Calculated properties

compound & symmetry & case & method & remark & highest-frequency Γ mode without LO–TO splitting [cm-1] & experimental value \\
\hline
CdZn₃Hg₂S₅Se & Cm, no. 8 & (001) biaxial strain, ε = +3.6% & GGA-PBEsol & without LO-TO splitting & 302 & - \\
SrCaBiBr & R3m, no. 160 & - & GGA-PBEsol & without LO-TO splitting & 169 & - \\
Cs₂CaMg₂S₄ & C2/m, no. 12 & - & r²SCAN & without LO-TO splitting & 396 & - \\
2H-VS₂ & - & - & r²SCAN+rVV10 & without LO-TO splitting & 443 & VS2 (P-3m1): highest zone-centre phonon 390 cm⁻¹ (powder, 5 K, far-infrared absorption in a CsI pellet) \\
YLaSi2 & Pmc21 & - & GGA-PBEsol & without LO-TO splitting & 336 & - \\
Ta₂Nb₂AsN₃ & Pmm2, no. 25 & - & r²SCAN & without LO-TO splitting & 547 & - \\
Cu2Te & P43212 & - & GGA-PBEsol & without LO-TO splitting & 230 & - \\
ZnGa₂SeSTe₂ & P1, no. 1 & (100) biaxial strain, ε = -2% & GGA-PBEsol & without LO-TO splitting & 325 & - \\
ZrTe & P-6m2 & +0.75% uniaxial strain along [11-20] & r²SCAN & without LO-TO splitting & 203 & - \\
Ba₄Ge₃O₁₀ & I4/mmm, no. 139 & - & r²SCAN & without LO-TO splitting & 599 & - \\
Cs2KRbCa4Sb4 & I4mm & -0.5% uniaxial strain along [100] & GGA-PBEsol & without LO-TO splitting & 223 & - \\
IrPt₄ & I4/m, no. 87 & - & r²SCAN & without LO-TO splitting & 175 & - \\
MgBeZn₂Te₄ & R3m, no. 160 & (101̄0) biaxial strain, ε = -1.6% & HSE & without LO-TO splitting & 487 & - \\
ZrTaRu2 & P4/mmm & - & HSE & without LO-TO splitting & 224 & - \\
Ba₃In₄O₉ & R3̄, no. 148 & - & GGA-PBEsol & without LO-TO splitting & 667 & - \\
Zr₂In & P6₃/mmc, no. 194 & - & GGA-PBEsol & without LO-TO splitting & 207 & - \\